Computed values

crystal; space group; case; functional; remark; result; lab value
BaNi; P63/mmc; on the lattice of BaPt; DFT-PBEsol; without LO-TO splitting; maximum zone-center phonon frequency (no LO-TO splitting) 110 cm^-1; -
Ba2HoSbO6; Fm-3m; -; DFT-PBEsol; not the ground state; calculated band-gap energy 0.66 eV; -
NbV2S3; R32; -; PET-OMAD-S (machine-learned potential); -; "transverse wave speed c_T in a polycrystalline solid 4.112 km/s; Debye temperature from elastic constants 569.2 K"; -
Ti2Ru3Bi2; R3m; -; r2SCAN+SOC; -; calculated band-gap energy 0.46 eV; -
Ba2O; P4/nmm; -; PBEsol+D3(BJ); -; D(E) averaged from about 0.2 eV below to about 0.2 eV above E_F 0.769 states/eV per atom; -
TiNBr; R-3m; -3% uniaxial strain along [11-20]; r2SCAN+rVV10; -; volume per atom 15.9 Å^3/atom; unstrained TiNBr (Pmmn): volume = 18.26 Å³/atom (diffraction)
Cd3Zn3SeTe5; P3m1; at 1.5 GPa; DFT (LDA); doubtful: the gap is so narrow that the bands may be crossed or inverted; calculated smallest direct gap 0.143 eV; -
CaAlIn; I4/mmm; -; DFT-PBEsol; -; "lowest zone-center optical phonon frequency (negative if imaginary) 70.93 cm^-1; basal-plane ρ_e-ph at 300 K 21.24 μΩ-cm; phonon resistivity ρ_ph parallel to c at T = 300 K 28.00 μΩ-cm; electron-phonon coupling constant λ 0.446; electron mean free path (EMFP) at 300 K 8.110 nm"; -